formula & symmetry & theory & remark & result & experiment \\
\hline
TaNiLaSrO6 & Cm & r2SCAN+U shifted to the HSE06 gap & - & refractive index at long wavelengths 2.10; electronic permittivity 4.42; refractive index at 589 nm 2.15; birefringence at long wavelengths 0.048; birefringence at 589 nm 0.051; Abbe number 32 & - \\
CsRu(NH$_{3}$)$_{6}$(ClO$_{4}$)$_{2}$Cl$_{2}$ & R$\bar{3}$, rhombohedral & r2SCAN+rVV10 & - & electron density of states mass 20 m_e; effective density of conduction states at 300 K 2.2e+21 per cm³; distance to the next conduction band of its spin 3.23 eV; distance to the conduction bottom of the other spin 2.95 eV; hole density of states mass 19 m_e; effective density of valence states at 300 K 2.1e+21 per cm³ & - \\
Y3TaO7 & P-1 & r2SCAN & - & elastic constant (C24) 3.5 GPa; elastic constant (C25) -0.8 GPa; elastic constant (C26) 22.0 GPa; elastic constant (C34) 23.6 GPa; elastic constant (C35) -15.8 GPa; elastic constant (C36) 11.5 GPa & - \\
C$_{14}$H$_{16}$N$_{2}$O$_{4}$ & Pc, monoclinic & r2SCAN+rVV10 & - & energy of formation -0.29 eV per atom & - \\
Ba$_{3}$AgBi$_{2}$O$_{9}$ & P$\bar{3}$m1, trigonal & r2SCAN & - & states at the Fermi level per eV per atom of its element (Ag 4d) 1.17; states at the Fermi level per eV per atom of its element (Ba 5d) 0.002; states at the Fermi level per eV per atom of its element (Bi 6s) 0.077; states at the Fermi level per eV per atom of its element (Bi 6p) 0.067; states at the Fermi level per eV per atom of its element (O 2p) 0.25 & - \\
Mn2Pd8S & Immm & r2SCAN & - & nearest neighbours (Pd–S) 2.29 Å; nearest neighbours (Pd–Pd) 2.71 Å; nearest neighbours (Mn–Pd) 2.72 Å & - \\
HfZr$_{2}$Rh & Cmcm, orthorhombic & r2SCAN & - & reflectance (450 nm) 54 %; reflectance (550 nm) 59 %; reflectance (633 nm) 61 %; reflectance (650 nm) 61 % & - \\
V2FeAl & I4/mmm & r2SCAN & - & mean Bader basin volume (V) 12.6 Å³; mean Bader basin volume (Fe) 16.3 Å³; mean Bader basin volume (Al) 11.2 Å³ & - \\
Ta$_{2}$Ru$_{5}$As & Pbam, orthorhombic & r2SCAN & - & states at Fermi level with spin-orbit coupling 0.35 per eV per atom & - \\
rhombohedral strontium uranate & - & r2SCAN & - & electrons per atom (filled shells, U 6d) 1.6; band centre from the valence band top (filled shells, U 6d) -3.28 eV; electrons per atom (filled shells, U 5f) 2.5; band centre from the valence band top (filled shells, U 5f) -1.62 eV; electrons per atom (filled shells, O 2p) 4.7; band centre from the valence band top (filled shells, O 2p) -2.00 eV & - \\
Lu$_{4}$Zr$_{3}$O$_{12}$ & P$\bar{1}$, triclinic & r2SCAN & - & electrons per atom (filled shells, Lu 5d) 1.2; band centre from the valence band top (filled shells, Lu 5d) -2.74 eV; electrons per atom (filled shells, Lu 4f) 14; band centre from the valence band top (filled shells, Lu 4f) -1.52 eV; electrons per atom (filled shells, Zr 4d) 1.7; band centre from the valence band top (filled shells, Zr 4d) -3.16 eV & - \\
gallium(III) sulfide (Ga$_{2}$S$_{3}$) & Cmc2$_{1}$, orthorhombic & r2SCAN+rVV10 & - & bulk modulus 44 GPa & Ga2S3 (Cc): bulk modulus = 47 GPa (powder, high-pressure X-ray diffraction) \\
V2Fe & P-3m1 & r2SCAN & metallic, and in good metals electrons carry most of the heat & bulk over shear modulus 1.46; longitudinal sound speed 5.70 km/s; transverse sound speed 3.41 km/s; mean sound speed 3.78 km/s; Debye temperature 482 K; minimum lattice thermal conductivity 1.3 W/(m K) & - \\
Ba2SnTe2F2 & P-4m2 & r2SCAN & - & r2SCAN gap without the coupling 1.24 eV & - \\
Na$_{3}$LiSe$_{2}$ & P$\bar{4}$m2, tetragonal & r2SCAN & - & distance to the next valence band 0.00 eV & - \\
La$_{6}$C$_{2}$NS$_{3}$ & C2/m, monoclinic & r2SCAN & - & mean interband ε2 from 800 to 2500 nm 2.2 & - \\